Within r²SCAN, TiAlSi (P4/nmm) is found to have a shear modulus of elasticity of 74 GPa and a tensile modulus of 184 GPa.

Within r²SCAN, Na13Nb4O17 (P-1) is found to have a shear modulus of elasticity of 46 GPa and a tensile modulus of 114 GPa.

Within r²SCAN, tetragonal K2PdSi5S12 (P4/n) is found to have a shear modulus of elasticity of 10 GPa and a tensile modulus of 25 GPa.

trigonal ScZr2N3 (P-3m1) was studied in r²SCAN, where its shear modulus of elasticity equals 169 GPa and its tensile modulus equals 412 GPa.

hexagonal GdCo3B2 (P6/mmm) was studied in r²SCAN, where its shear modulus of elasticity equals 135 GPa and its tensile modulus equals 332 GPa.

Within r²SCAN, orthorhombic BaAl3 (Cmcm) is found to have a shear modulus of elasticity of 35 GPa and a tensile modulus of 84 GPa.

hexagonal pentatitanium trisilicide was studied in r²SCAN, where its shear modulus of elasticity equals 103 GPa and its tensile modulus equals 250 GPa. Experiment gives Ti5Si3 (P63/mcm) a shear modulus of 96 GPa (single crystal, Hill average of elastic constants measured by resonance) and a Young's modulus of 225 GPa (Mn5Si3 type).

vonsenite (Fe3O2(BO3)) was studied in r2SCAN+U, where its shear modulus of elasticity equals 63 GPa and its tensile modulus equals 167 GPa.